Calculated properties

Formula	Space group	Case	Functional	Remark	Heat of formation [eV per atom]	expt.
Sn2PoSe6	C2/m	-	r2SCAN+rVV10	-	-0.3	-
Ba5Co5O14	C2	-	r2SCAN+U	-	-2.0	-
CdSi0.375Ge0.625P2	I-42d	chemically disordered alloy	r2SCAN meta-GGA	-	-0.2	-
Ba5Mo2O10	Cc	-	r2SCAN+U	-	-2.7	-
copper(I) phosphate	P-3m1	-	r2SCAN meta-GGA	-	-1.3	-
Cu3MgFe2O8	R-3m	-	r2SCAN meta-GGA	-	-1.4	-
LaSc0.5V0.5O3	Pnma	chemically disordered alloy	r2SCAN+U	-	-3.6	-
GdAl0.75Ti0.25O3	Pnma	chemically disordered alloy	r2SCAN+U	-	-3.6	-
Dy0.5In1.5O3	Ia-3	chemically disordered alloy	r2SCAN meta-GGA	-	-2.3	-
CsNbOBr4	C2	-	r2SCAN+rVV10	-	-1.7	-
CuGa0.875In0.125Se2	I-42d	chemically disordered alloy	r2SCAN meta-GGA	-	-0.6	-
Cu2HgSnTe4	I-42m	-	r2SCAN+rVV10	-	-0.2	-
SrO0.5N1.5	I4/mmm	random alloy	r2SCAN meta-GGA	-	-0.9	-
zirconium silicate	I41/amd	-	r2SCAN meta-GGA	-	-3.4	formation enthalpy -2034.2 kJ/mol, or -3.5138 eV/atom (zircon, 298.15 K)
MgGe0.875Si0.125N2	Pna21	chemically disordered alloy	r2SCAN meta-GGA	-	-0.8	-
CoS2	Pa-3	-	r2SCAN meta-GGA	-	-0.5	formation enthalpy -153 kJ/mol, or -0.529 eV per atom
Ni0.667Zn2.333V2O8	Cmce	random alloy	r2SCAN+U	-	-2.0	-
Sr0.375Ca0.625V4O9	P4/n	chemically disordered alloy	r2SCAN+U	-	-2.7	-
Ta2V0.917Ni0.083O6	P42/mnm	chemically disordered alloy	r2SCAN+U	-	-3.0	-
Rh1.5Co0.5MnSn	Fm-3m	chemically disordered alloy	r2SCAN meta-GGA	-	-0.5	-
CaAg9In2	R-3m	-	r2SCAN meta-GGA	-	-0.1	-
NiTi4S8	C2/m	-	r2SCAN meta-GGA	-	-1.4	-
Lu1.25Sc0.75O3	Ia-3	chemically disordered alloy	r2SCAN meta-GGA	-	-3.8	-
Sr1.5Ba0.5Ti6O13	C2/m	chemically disordered alloy	r2SCAN+U	-	-3.3	-
Ta2V0.5Fe0.5O6	P42/mnm	random alloy	r2SCAN+U	-	-3.0	-
Ta2V0.75Co0.25O6	P42/mnm	chemically disordered alloy	r2SCAN+U	-	-3.0	-
Cu0.254Co0.746	Fm-3m	chemically disordered alloy	r2SCAN meta-GGA	-	0.1	-
InAl7N8	Cm	-	r2SCAN meta-GGA	-	-1.4	-
ordered ZnSiAs0.5P1.5	C2	-	r2SCAN meta-GGA	-	-0.4	-
Y0.533Al3.467C3	R-3m	chemically disordered alloy	r2SCAN meta-GGA	The cell didn't keep the structure that is given, since its atoms moved up to 1.5 Å from their sites, so its values are those of a distorted form	-0.2	-
Zr8N5	P-4m2	-	r2SCAN meta-GGA	-	-1.5	-
CdTe0.5S0.5	P63mc	chemically disordered alloy	r2SCAN+rVV10	-	-0.6	-